DFT results

We ran DFT-LDA on YAlO3 (R-3c) (+1% biaxial strain in the (0001) plane) and found that its mean atomic volume is 9.9 Å3/atom. As measured, unstrained YAlO3 (P63/mmc) has a volume of 12.34 Å³/atom (diffraction). When Pb3Hf2SnO9 (Cm) is calculated with r2SCAN meta-GGA (remark: doubtful), the hole effective mass (harmonic mean over directions) is 0.912 m0.